{"compound": "triclinic CaGe2O5", "system": "12 GPa", "method": "HSE06", "lattice constant a [Å]": 5.245, "lattice constant b [Å]": 5.458, "lattice constant c [Å]": 6.715, "density [g/cm³]": 5.221, "mean distance to the nearest neighbour [Å]": 1.809, "longest distance from Ge to its first shell of neighbours [Å]": 1.938, "lab value": "CaGe2O5 (P-1): c = 6.862 Å (powder X-ray diffraction, on the paper's own axes); CaGe2O5 (phase not stated) at ambient pressure: density 4.86 g/cm³"}
{"compound": "ZrV3O6", "space_group": "R-3, no. 148", "method": "HSE06", "remark": "doubtful: the run may have ended in a false, metastable or unconverged electronic or spin state", "density [g/cm³]": 4.752, "mean distance to the nearest neighbour [Å]": 1.899, "lattice constant a [Å]": 7.779, "lattice constant c [Å]": 13.61, "mean distance from the V site to its 5 nearest neighbours [Å]": 1.997}
{"compound": "wurtzite HgTe", "space_group": "P63mc", "method": "optPBE-vdW", "formation energy [eV/atom]": -0.06, "lab value": "HgTe (F-43m): formation enthalpy -7.6 kcal/mol (298 K)"}
{"compound": "W3Cr3C2N4", "space_group": "P3m1, no. 156", "method": "MS-B86bl", "density of states within about 0.4 eV of the Fermi level [states/eV per atom]": 0.530, "spin polarisation near the Fermi level [%]": 35.73, "largest spin moment on one atom [μB]": 2.862}
{"compound": "Co3Pb2Al", "space_group": "I4/mmm, no. 139", "method": "PBEsol", "volume [Å³/atom]": 15.0}
{"compound": "ordered GaP0.2As0.4Sb0.4", "space_group": "I-4m2, no. 119", "method": "r2SCAN", "elastic constant C13 [GPa]": 45.43, "elastic constant C33 [GPa]": 106.3, "elastic constant C44 [GPa]": 51.59, "Poisson's ratio (Hill average)": 0.234, "Vickers hardness (empirical estimate) [GPa]": 6.345, "longitudinal speed of sound in a polycrystal [km/s]": 4.816}
{"compound": "ordered LiTaSe1.5S0.5", "space_group": "P3m1, no. 156", "method": "PET-OMAD-S (machine-learned potential)", "volume [Å³/atom]": 17.0}
{"compound": "Ta2WVS8", "space_group": "Imm2, no. 44", "method": "PBEsol+DMFT", "largest lasting moment of a d shell in the paramagnet [μB]": 0.318, "largest instantaneous moment of a d shell [μB]": 1.813, "mass enhancement of the quasiparticles": 1.090}
{"compound": "ScTi4In5", "space_group": "P4/mmm, no. 123", "method": "r2SCAN", "density of states within about 0.2 eV of the Fermi level [states/eV per atom]": 0.673, "spin polarisation near the Fermi level [%]": -25.91, "largest spin moment on one atom [μB]": 0.389}
{"compound": "BiCuO2", "space_group": "R-3m, no. 166", "method": "RS-DDH+SOC", "computed band gap [eV]": 1.37}
{"compound": "NiCo3Si8", "space_group": "Cmmm", "method": "PBEsol", "formation energy [eV/atom]": -0.58}
{"compound": "cubic LaGaO3", "method": "r2SCAN+D3(BJ)", "electron effective mass [m_e]": 0.59}